Calculated properties

[PET-MAD-S 1.6+D3(BJ) (machine-learned potential)] InNH2 in R3m: atomic volume = 13.5 Å^3/atom
[HISS+SOC] Ba1 O1 in P6₃/mmc: atomic volume = 24.5 Å^3/atom
[r2SCAN] Cs1 Se4 Tl1 Y2 in P6̄m2, -0.5% [0001] uniaxial strain: atomic volume = 30.7 Å^3/atom
[MACE-MPA-0 (machine-learned potential)] Hf1 O8 Zr3 in Pmm2: atomic volume = 21.8 Å^3/atom
[vdW-DF-cx] Cu3 Si1 in I4/mmm: atomic volume = 11.7 Å^3/atom
[PBEsol+D3(BJ)] Al1 O1 Sr3 in Pm3̄m: atomic volume = 25.7 Å^3/atom
[r2SCAN-L] Hf1 Sc2 Te4 in Cmmm: atomic volume = 28.0 Å^3/atom
[PET-OMAD-S (machine-learned potential)] C1 Ge3 Pb6 in R3m: atomic volume = 30.7 Å^3/atom
[r2SCAN] Ta4Hf3NbC4 in P1: atomic volume = 14.7 Å^3/atom
[PBEsol] Bi1 O2 Y2 in I4/mmm, -1.2% (100) biaxial strain: atomic volume = 19.4 Å^3/atom
[r2SCAN] Cd3HgSSe3 in Amm2: atomic volume = 28.1 Å^3/atom
[PET-MAD-S 1.6 (machine-learned potential)] MgSe in R3m, +1% uniaxial strain along [1-100]: atomic volume = 26.5 Å^3/atom
[SOGGA11] Nb2 O5 in C2/m (remark: doubtful: it relaxed to a cell whose proportions differ from the given one's by over 8%): atomic volume = 18.4 Å^3/atom; vs measured: volume 14.64 Å³/atom (diffraction)
[r2SCAN+rVV10] Ba1 Ga2 Mg4 Si1 in P4/mmm: atomic volume = 23.7 Å^3/atom
[GAM] Au1 Sb1 Sr2 in P4/mmm: atomic volume = 33.0 Å^3/atom
[HSE12+SOC] Ba1 P4 Ru4 Sr1 in Cmmm: atomic volume = 18.9 Å^3/atom
[r2SCAN] In2Ga2As3P in R3m: atomic volume = 25.3 Å^3/atom
[SevenNet-l3i5 (machine-learned potential)] Ag1 In1 Mn1 S3 in P1, -1% (001) biaxial strain: atomic volume = 23.7 Å^3/atom
[r2SCAN] ZrTiW in Imma: atomic volume = 18.6 Å^3/atom
[SevenNet-0 (machine-learned potential)] Ag1 As2 Ge1 P1 Si1 in P1 (remark: doubtful: it relaxed to a cell whose proportions differ from the given one's by over 8%): atomic volume = 22.6 Å^3/atom
[MACE-MPA-0 (machine-learned potential)] NaBiSn2O6 in Imm2: atomic volume = 13.2 Å^3/atom
[PET-MAD-S 1.6 (machine-learned potential)] Cd1 S1 Se1 Zn1 in P6₃mc: atomic volume = 24.0 Å^3/atom
[r2SCAN+rVV10] As2 B2 In3 P3 in Imm2: atomic volume = 20.2 Å^3/atom
[PET-OMat-S+D3(BJ) (machine-learned potential)] Cs1 Rb1 Te2 in Pmc2₁, +1% (001) biaxial strain: atomic volume = 41.8 Å^3/atom